Calculated properties

[HSE06+D3] C₁₄H₄Se₁₂ [P2₁, no. 4]: computed smallest direct gap = 1.991 eV, hole mass (harmonic mean over directions) = 1.014 m_e
[DFT-r2SCAN] AgCuGeHgTe₄ [Ama2, no. 40]: volume = 30.6 Å³ per atom
[r2SCAN+rVV10] C₄H₈N₁₀O₈ [P1̄, no. 2], pressure: 6 GPa: hole mass (harmonic mean over directions) = 2.960 m_e
[MACE-MPA-0 (machine-learned potential)] Al₄Cu₃Ir [P4/mmm, no. 123]: lowest optical phonon at the zone centre (negative if imaginary) = 74.09 cm⁻¹
[DFT-PBEsol] RbYbO2 [R-3m] (remark: doubtful: two programs disagree under PBEsol; 4f levels left out): computed band gap = 3.58 eV
[r2SCAN+D3(BJ)] Pt3TiTeSe7 [Cm], +1.6% biaxial strain in the (001) plane, other dimensions held: computed band gap = 0.00 eV
[PET-OMAD-S (machine-learned potential)] CaAuAs [P-62m] (remark: without LO-TO splitting): highest zone-center phonon = 227 cm⁻¹
[DFT-HSE06] Ga₄HfSc₂ [Immm, no. 71], at the lattice parameters of HfTi₂Ga₄: density of states within about 0.2 eV of the Fermi level = 0.614 states/eV per atom
[GW (G0W0@HSE06)] MgGaF5 [C2/c]: computed band gap = 10.57 eV
[HISS] LiLuNiGe [F-43m]: computed smallest direct gap = 1.226 eV, hole mass (harmonic mean over directions) = 0.199 m_e
[DFT-r2SCAN] strontium zirconium oxide [R3̄, no. 148]: shear modulus (Hill average) = 52.33 GPa, Young's modulus (Hill average) = 137.8 GPa, elastic constant C11 = 237.2 GPa, elastic constant C12 = 123.0 GPa, elastic constant C13 = 72.41 GPa; vs observed: SrZrO3 (perovskite, Pnma): Young's modulus 170 GPa
[optB88-vdW] Fe2Cr3O8 [R3m]: magnetic moment = 0.40 μB per atom
[DFT-PBEsol] CsKMoOF5 [Imm2], +2% biaxial strain in the (010) plane: magnetic moment = 0.11 μB per atom
[DFT-PBEsol] Co₂Ge₄NiPd [Pm, no. 6]: density = 8.759 g/cm³, mean distance to the nearest neighbour = 2.354 Å, lattice constant a = 5.400 Å, lattice constant b = 3.358 Å, lattice constant c = 5.995 Å, β of the conventional cell = 90.32 °
[DFT-HSE06] beta-bismuth niobate: computed band gap = 3.82 eV; vs observed: band gap 3.36 eV (powder, diffuse reflectance)
[r2SCAN+D3(BJ)] C₁₆H₁₁N₃ [P1̄, no. 2], pressure: 3 GPa: electron effective mass = 3.88 electron masses